Calculated properties

* Sn2Ru3Mn3 [P4mm], on the lattice of Mn3Co3Sn2: DFT-PBE magnetic moment 0.93 μB per atom
* CoCu3 [P4/mmm]: DFT-PBE magnetic moment 0.38 μB per atom
* FeRuBi2O6 [P4/mmm]: optB88-vdW magnetic moment 0.54 μB per atom
* PtNiCoFe [P4/mmm]: rSCAN magnetic moment 1.47 μB per atom; vs experiment: PtNiCoFe (alloy, Fm-3m): saturation moment per atom 1.452 μB (50 K, isothermal magnetization)
* ReWSe4 [P-6m2]: DFT (LDA) magnetic moment 0.00 μB per atom
* Co5RhW2 [Amm2]: DFT-PBEsol magnetic moment 0.19 μB per atom
* Ni6FeMn [P4/mmm]: DFT-PBEsol magnetic moment 1.20 μB per atom
* Cr4MgS8 [R3m], +3% uniaxial strain along [11-20]: DFT (LDA) magnetic moment 0.77 μB per atom
* Mn2Sr2O5 [P4/mmm], spins alternating (100) planes: DFT-PBEsol magnetic moment 0.00 μB per atom
* fcc cobalt, spins ferromagnetic: DFT (LDA) magnetic moment 1.56 μB per atom; vs experiment: Co (close-packed cubic, Fm-3m): saturation moment per atom 1.7 μB
* Co3BGe [I4/mcm]: DFT-PBE magnetic moment 0.00 μB per atom
* Cr3S4, two-dimensional (2D) nanosheet, on the lattice of Cr3Se4: RPBE magnetic moment 1.43 μB per atom
* TiTa2HfO8 [Pm], at 8 GPa: DFT (LDA) magnetic moment 0.04 μB per atom
* Al11AgV4 [P4mm]: DFT-PBE magnetic moment 0.00 μB per atom
* VP2O7 [P2_1]: PBE+U magnetic moment 0.10 μB per atom
* AlCuCo [Fmmm]: DFT (r2SCAN) magnetic moment 0.45 μB per atom
* FeCo [P4/mmm], on the lattice of CoPt: DFT-PBEsol magnetic moment 2.22 μB per atom; vs experiment: unstrained FeCo (ordered CsCl type, Pm-3m): saturation moment per atom 2.5 μB (298 K, atomically ordered, approximate value)
* NiIrCo6 [P-6m2]: LAK magnetic moment 1.59 μB per atom
* Ni4Pt [R-3m]: DFT-PBE magnetic moment 0.60 μB per atom
* PtNiCo2 [I4/mmm]: rSCAN magnetic moment 1.26 μB per atom
* cobalt(II) bromide [P-3m1], spins alternating (10-11) planes: rev-vdW-DF2 magnetic moment 0.00 μB per atom
* NiInCo2 [Cmmm]: DFT-PBE magnetic moment 0.71 μB per atom
* GaTlCo4O7 [P6_3/mmc]: PBE+U magnetic moment 0.00 μB per atom
* Mn4Ni3BaO12 [R-3]: DFT (r2SCAN) magnetic moment 0.90 μB per atom
* VHfSe4 [Pc]: LAK magnetic moment 0.17 μB per atom
* NiFe3Na3O8 [R-3m], +0.8% biaxial strain in the (0001) plane: DFT-PBE (remark: doubtful) magnetic moment 0.20 μB per atom
* LaFeO3 [R-3c], at 3 GPa: DFT-PBEsol magnetic moment 0.56 μB per atom; vs experiment: LaFeO3 (orthorhombic perovskite, Pnma) at ambient pressure: saturation moment per atom 0.0088 μB (single crystal, in a saturating field, weak ferromagnetic moment of canted antiferromagnet)
* SbVAs2Br2 [P-6m2]: DFT-PBE magnetic moment 0.14 μB per atom
* FeSr2O3Cl [P4/nmm], spins alternating (100) planes: DFT-PBEsol magnetic moment 0.00 μB per atom
* GaCuFeCr [P4mm], at 16 GPa: DFT (LDA) magnetic moment 0.00 μB per atom
* PtMoZrSe6 [R3]: rev-vdW-DF2 magnetic moment 0.22 μB per atom
* MnCr2P3 [P-3m1]: SCAN (remark: doubtful) magnetic moment 0.26 μB per atom